First-principles data

## monoclinic FeS2I [C2/m], (001) biaxial strain, ε = +4.5%
DFT (PBEsol) results
remark: doubtful
E(ε) − E(0): 37.05 meV atom⁻¹

## MgLa2Co2 [Cmmm], +1.2% uniaxial strain along [001]
SevenNet-l3i5 (machine-learned potential) results
remark: doubtful: it relaxed to a cell whose proportions differ from the given one's by over 8%
V/N: 23.7 Å^3/atom

## delafossite ScCuO2 [R-3m], (0001) biaxial strain, ε = +4.5%
B1WC results
calculated Eg^dir: 3.645 eV
experimental value: unstrained ScCuO2 (3-layer polytype, R-3m): optical gap 3.88 eV (powder, UV-vis absorption spectra)

## tetragonal Cd4SSe2Te [P4/mmm]
OFR2 results
V/N: 23.1 Å^3/atom

## orthorhombic LiMoPO [Pmma], (100) biaxial strain, ε = -2.4%
r2SCAN meta-GGA results
remark: doubtful: the k-mesh, or the interpolation on it, may be too coarse
electronic density of states near the Fermi level (within about 0.2 eV): 0.581 states/eV per atom

## orthorhombic CH3Cl3Sn [Pnma], at a pressure of 2 GPa
rVV10 results
electron effective mass m*: 0.63 m_0

## rhombohedral MgZnIn2 [R-3m], at the lattice parameters of AgZnIn2
HSE06 hybrid DFT results
remark: doubtful: the k-mesh, or the interpolation on it, may be too coarse
electronic density of states near the Fermi level (within about 0.2 eV): 0.301 states/eV per atom
average Fermi velocity: 12.61 10⁵ m/s

## monoclinic Mo4Te7Se [Cm]
rev-vdW-DF2 results
reciprocal of the direction-averaged inverse hole effective mass: 2.005 m_0

## In4Al2Sb3As3 [P3m1]
DFT (PBEsol) results
formation energy from the elements: -0.13 eV per atom

## tetragonal ZrGe2 [I4/mmm]
rSCAN results
formation energy from the elements: -0.32 eV per atom

## trigonal WVSSe3 [P3m1]
TM results
remark: doubtful: it includes the strain energy of another functional's geometry
formation energy from the elements: -0.61 eV per atom

## orthorhombic Sc3BiO7 [Cmcm]
SevenNet-0 (machine-learned potential) results
V/N: 12.5 Å^3/atom

## Fe4Se5 [Cmcm]
HSE06 hybrid DFT results
remark: not the ground state
electronic density of states near the Fermi level (within about 0.4 eV): 0.247 states/eV per atom
near-EF spin polarization: 66.43 %

## trigonal Pb3Cd5S8 [P3m1]
r2SCAN meta-GGA results
cell length a: 4.208 Å
c: 29.98 Å
density: 5.200 g cm⁻³
⟨dNN⟩: 2.611 Å

## WVS2Se2 [P3m1]
LAK results
remark: doubtful: it includes the strain energy of another functional's geometry
formation energy from the elements: -0.58 eV per atom

## cubic LaB6 [Pm-3m]
PET-MAD-S 1.6 (machine-learned potential) results
aggregate compressional wave velocity VP: 7.293 km/s
S-wave velocity of the polycrystalline material: 4.423 km/s
Debye temperature from elastic constants: 667.2 K
experimental value: Debye temperature 438 K (calorimetric)

## cubic Mn4CoCu7Al4 [P-43m]
TM results
net magnetization: 0.92 μ_B/atom

## trigonal PbCdTe2 [P3m1]
DFT (PBEsol) results
elastic stiffness constant C11: 40.46 GPa
elastic stiffness constant C12: 22.30 GPa
elastic stiffness constant C13: 22.39 GPa
elastic stiffness constant C33: 47.92 GPa
elastic stiffness constant C44: -17.69 GPa

## tetragonal W7Ni [I4/mmm]
EAM (force field) results
elastic stiffness constant C44: 145.6 GPa
Hill-averaged Poisson ratio: 0.278
aggregate compressional wave velocity VP: 4.984 km/s
S-wave velocity of the polycrystalline material: 2.763 km/s
Debye temperature from elastic constants: 367.4 K

## tetragonal Na2SiMoN4 [I-4], (001) biaxial strain, ε∥ = +4.5%, ε⊥ = 0
vdW-DF-C09 results
electron effective mass m*: 1.46 m_0

## rhombohedral TiRu4NiAl2 [R-3m]
r2SCAN meta-GGA results
electronic density of states near the Fermi level (within about 0.2 eV): 0.599 states/eV per atom

## cubic LiMgPtAs [F-43m]
MACE-MPA-0 (machine-learned potential) results
V/N: 15.7 Å^3/atom

## CoPtNiSi3 [Pmm2]
MVS results
electronic density of states near the Fermi level (within about 0.2 eV): 0.523 states/eV per atom

## monoclinic MgSn2ZnTe4 [P2/m]
BEEF-vdW results
VRH shear modulus G: 18.69 GPa
Hill-averaged Young's modulus: 48.43 GPa
Hill-averaged Poisson ratio: 0.296
aggregate compressional wave velocity VP: 3.340 km/s
S-wave velocity of the polycrystalline material: 1.799 km/s
Debye temperature from elastic constants: 192.2 K